Computed values

At the HSE06 level, the Mo₂Si₃C₅ (010) surface (Imm2, #44) (22.9 Å slab) shows a calculated E_g of 0.0 eV. According to r2SCAN+D3(BJ)-ATM, Cu₂HgGeS₂Se₂ (Fmm2, #42) (remark: doubtful: the gap is so narrow that the bands may be inverted) has an electron band mass of 0.07 m_0. According to WC, RbNaMg₂Bi₂ (P4mm, #99) has a calculated HOMO-LUMO gap of 0.148 eV. According to r²SCAN, a S_Se center (site 1 of 3) in MgZr₄Se₈ (C2/m, #12) (1-in-16 replacement) has an energy of substitution of -0.3 eV. At the PBEsol level, CdIn₂SnAs₂P₂ (Fmm2, #42) shows a transverse sound velocity v_t of the polycrystalline aggregate of 2.302 km/s and a Debye characteristic temperature from elastic data of 256.3 K. At the HSE06 level, a Mn_Nb center in HfNb₂Mo₃ (P4/mmm, #123) (1-in-8 replacement) shows an electronic density of states near the Fermi level (within about 0.4 eV) of 0.762 states/eV per atom. At the MACE-MPA-0+D3(BJ) (machine-learned potential) level, the RbScTe₂ (112̄0) surface (P6₃/mmc, #194) (10.6 Å slab) shows a surface energy σ of 0.6 J/m². According to r²SCAN, the (100) surface of Cs3ReO4 (I-42m) (10.1 Å film) has an average nearest-neighbor distance of 2.255 Å, a slab thickness between the outermost nuclei of 8.895 Å and a min. internuclear distance of 1.802 Å. According to r2SCAN+D3(BJ), a C_S center in GeS₂ (P4₂/nmc, #137) (1-in-16 replacement) has an energy of substitution of 4.6 eV. According to LDA, CdSiN₂ (I4̄2d, #122) has a calculated widest gap in the density of states around E_F of 1.845 eV and a calculated HOMO-LUMO gap of 1.845 eV. At the r²SCAN level, an Ag_Mg× center in MgAu₅Ag₂ (C2/m, #12) (32 atoms/cell) shows a mean outward displacement of first-shell atoms from the defect site of 0.020 Å and a maximum change in position of a host atom of 0.023 Å. According to LDA, a Sb_S× center (6-fold site) in InSbSTe₂ (P1, #1) (30-atom simulation cell, with respect to the elemental phases) (remark: doubtful: it includes the strain energy of another functional's geometry) has an E_f of 1.2 eV. At the PET-OMat-S (machine-learned potential) level, LiMgCl2Br (P21/m) (remark: without LO-TO splitting) shows a highest Γ-point phonon frequency of 339 cm^-1. According to HSE12, the YGa₃Al₂ (101̄0) surface (P3̄m1, #164) (15.7 Å slab) has an electronic density of states near the Fermi level (within about 0.2 eV) of 0.245 states/eV per atom. According to HSE06, the (001) surface of Ca2RhF8 (C2/m) (8.5 Å film) has a max. atomic spin moment m_s of 0.666 Bohr magnetons. According to r²SCAN, Au₆Ag₁₅Zn₁₀Ni₂ (Cm, #8) (dopants close together) (remark: doubtful) has an E(pair) − E(isolated defects) of 0.242 eV. According to HLE17, a 2D sheet of Hf₂ZrTiSe₈ (C2/m, #12) (3-layer) has an ionisation energy of 7.0 eV. At the HSE06 level, a (112̄0) slab of SrAlSiH (approximately 8 Å thick) shows an ionisation energy of 4.3 eV. According to PBEsol, a Sn_Al center (site 3 of 6) in RuCu₃Al₆ (P3m1, #156) (1-in-24 replacement) has an electronic density of states near the Fermi level (within about 0.4 eV) of 0.213 states/eV per atom. According to PBEsol, V₃Mo₂ (R3̄m, #166) has an electronic density of states near the Fermi level (within about 0.2 eV) of 0.854 states/eV per atom, a G_VRH of 75.00 GPa, a Hill-averaged Young's modulus of 203.0 GPa, an elastic modulus C11 of 328.5 GPa, an elastic modulus C12 of 175.1 GPa and an elastic modulus C13 of 195.0 GPa. At the r²SCAN level, a Mn_Sb× center in LiMnSb (P4/nmm, #129) (24 atoms/cell) shows a mean outward displacement of first-shell atoms from the defect site of -0.033 Å and a maximum change in position of a host atom of 0.224 Å. At the LDA level, the ordered PbS₀.₅Se₀.₅ (110) surface (I4₁/amd, #141) (8.5 Å slab) (remark: doubtful: it includes the strain energy of another functional's geometry) shows a surface energy σ of 0.4 J/m². According to PBEsol, a neutral Si vacancy (site 2 of 6) in SnSi3 (P1) (32-atom cell, Sn-rich) has an E_f of 1.7 eV. At the PBEsol level, orthorhombic La₂CoO₄ (Cmce, #64) (remark: doubtful) shows an average volume per atom of 13 Å3/atom. Experimentally, it has a volume of 13.50 Å³/atom (diffraction). According to r²SCAN, P substituting for O (1-fold site) in Ag3AsO4 (R3c) (1 in 16) has a length of lattice vector a of 8.671 Å, a lattice constant c of 10.93 Å, an average distance from the dopant site to its nearest neighbor of 2.274 Å and a relative change in mean atomic volume of 2.510 %. At the HSE06 level, the BaMg₂PtAu (100) surface (I4mm, #107) (4.4 Å slab) (remark: doubtful: it includes the strain energy of another functional's geometry) shows a surface energy σ of 0.8 J/m². At the PBEsol level, Sr₃Si₅ (P31m, #157) shows an electronic density of states near the Fermi level (within about 0.4 eV) of 0.319 states/eV per atom. According to HSE06, a Sc_Ge center in scheelite-type ZrGeO₄ (1-in-8 replacement) (remark: doubtful: it includes the strain energy of another functional's geometry) has an energy of substitution of -1.7 eV. At the r²SCAN level, an In_Sn center in PtAu₂Sn₃ (R3̄c, #167) (1-in-12 replacement) shows an energy of substitution of -0.3 eV. According to SevenNet-0 (machine-learned potential), Cd2Sn2AsP3 (Fmm2) has an E_form of -0.1 eV/atom. According to TM, HfNb₃Rh₁₂ (Im3̄m, #229) has an electronic density of states near the Fermi level (within about 0.4 eV) of 0.660 states/eV per atom. At the PBEsol level, an Y_In× center in YPd₉In₂ (P4/mmm, #123) (24-atom simulation cell, with respect to the elemental phases) shows an E_f of -1.6 eV.